- sodium diselenide (P6₃/mmc): PET-OMAD-S (machine-learned potential) formation energy -0.80 eV/atom; vs expt.: formation enthalpy -193.9 kJ/mol (reaction calorimetry in liquid ammonia)
- Li₂PbGeCl₆ (R3): DFT (PBEsol) static dielectric constant 18.0
- lithium chloride, film with its surfaces parallel to the (110) planes, ≈12 Å thick, Li → Cu substitution at the outermost Li sites: DFT-LDA ionization energy 6.71 eV
- potassium triniobate (Cmcm): vdW-DF-cx calculated widest gap near the Fermi level 2.601 eV, calculated gap between filled and empty levels 2.601 eV; vs expt.: band gap 3.7 eV (powder)
- copper(I) hexafluoroantimonate (P3̄1c), Zn incorporated on the Cu sublattice, site fraction 1/6: DFT-LDA density of states within about 0.4 eV of the Fermi level 0.194 states/eV per atom
- Sc₄IrPd₃ (P4/mmm): r2SCAN meta-GGA lattice constant a 3.220 Å, lattice constant c 13.52 Å
- titanium trisulfide (P2₁/m), Ge incorporated on the S sublattice (site 2 of 3), site fraction 1/24: rVV10 net spin moment of the cell 0.000 μB, largest spin moment on one atom 0.210 μB
- AuAg6Zn2, (110) film, about 11 Å thick (on the ordered crystal's own axes), with Pd for the outermost Ag: DFT-LDA calculated band gap 0.00 eV
- Y₄CuIn (001) (P2₁/m), film 8.4 angstroms in thickness: r2SCAN meta-GGA surface energy 1.20 J/m2
- Nb₅Cr (010) (Cmmm), film 13.4 angstroms in thickness: DFT (PBEsol) surface energy 2.29 J/m2
- Hf2ZrMo3N6 (P-62m), (10-10) surface, 8.8 Å film: r2SCAN meta-GGA mean distance to the nearest neighbour 2.115 Å, distance between the film's outermost nuclei 7.537 Å, shortest distance between two atoms 2.003 Å
- Mo₄SSe₂Te₅ (Cm), Br incorporated on the Se sublattice (site 2 of 2), site fraction 1/4: HSE06 hybrid DFT (remark: doubtful: it includes the strain energy of another functional's geometry) substitution energy 1.28 eV